## orthorhombic V7NaO8 [Fmm2, #42]
r²SCAN results
calculated E_gap: 0.20 eV

## HgIn2SeS3 [R-3m]
HSE06 with spin-orbit coupling results
calculated E_gap: 1.05 eV

## B19 NiTi, without spin polarization
r²SCAN results
formation enthalpy: -0.38 eV per atom
observed: NiTi (CsCl type, Pm-3m): formation enthalpy -15.9 kcal/mol (298 K)

## Zn2Ru5Se10S2 [Pca21]
r²SCAN results
decomposition energy (negative if stable): 47 meV/atom
cohesive energy per atom: 4.03 eV per atom

## monoclinic NiCa2Si2 [C2/m, #12]
GGA-PBE results
formation enthalpy: -0.53 eV per atom

## rhombohedral Ni12BaB6 [R-3m, #166]
r²SCAN results
cell volume per atom: 10.4 Å^3/atom
observed: volume 10.65 Å³/atom (diffraction)

## MnUO4(CO3) [P2]
r²SCAN+rVV10 results
calculated direct band gap: 2.41 eV

## cubic RuMnGdH6 [F-43m, #216]
r²SCAN results
formation enthalpy: -0.37 eV per atom

## cubic AlPt2 [Fm-3m, #225]
GGA-PBE results
calculated E_gap: 0.00 eV

## monoclinic CoCaSi2O6 [C2/c, #15], double counting: following, kelvin: 600
PBEsol+DMFT at 600 K, paramagnetic results
Eg (DMFT, paramagnetic): 4.1 eV
largest long-lived local moment along one axis in paramagnetic DMFT: 2.9 μB
largest DMFT instantaneous on-site magnetic moment (z component): 2.90 μB

## UReB4 [Cmmm]
r²SCAN results
cell volume per atom: 10.3 Å^3/atom

## LiIn2F7 [Cmme]
r²SCAN results
mass per unit volume: 3.83 g/cm3
decomposition energy (negative if stable): 29 meV/atom
cohesive energy per atom: 4.11 eV per atom

## tetragonal CoSrO2 [I-42d, #122]
r²SCAN+U results
mass per unit volume: 5.26 g/cm3

## orthorhombic MnCoCa2O5 [Pnma, #62]
r²SCAN+U results
largest local moment: 3.28 μB
μ_0M_s: 0.00 T
absolute spin polarisation at the Fermi level: 100 %
energy gain of the FM state over the most stable alternative spin configuration: -111.3 meV per magnetic atom

## monoclinic TaRbO3 [C2/m, #12]
r²SCAN results
formation enthalpy: -2.77 eV per atom

## monoclinic KBSe3 [Cc, #9]
GGA-PBEsol results
cell volume per atom: 25.1 Å^3/atom

## tetragonal Ni12Y [I4/mmm, #139]
GGA-PBE results
largest local moment: 0.52 μB
μ_0M_s: 0.41 T
absolute spin polarisation at the Fermi level: 76 %
energy gain of the FM state over the most stable alternative spin configuration: 19 meV per magnetic atom

## hexagonal Ti2Zr [P63/mmc, #194]
GGA-PBE results
total magnetic moment per atom: 0.36 μB/atom

## rhombohedral Pd2PbO6 [R-3, #148]
r²SCAN+rVV10 results
mass per unit volume: 7.94 g/cm3
cohesive energy per atom: 3.84 eV per atom

## rhombohedral MnNa2Cl6 [R-3, #148]
r²SCAN results
mass per unit volume: 2.46 g/cm3
cohesive energy per atom: 3.03 eV per atom

## rhombohedral ScCsSe2 [R-3m, #166]
GGA-PBE results
total magnetic moment per atom: 0.00 μB/atom

## orthorhombic BaRbPO4 [Pnma, #62]
HSEsol results
formation enthalpy: -2.83 eV per atom

## monoclinic HgTe [P2/c, #13]
r²SCAN results
total magnetic moment per atom: 0.00 μB/atom

## Cs3N2Br9 [Imm2]
HSE results
calculated E_gap: 1.99 eV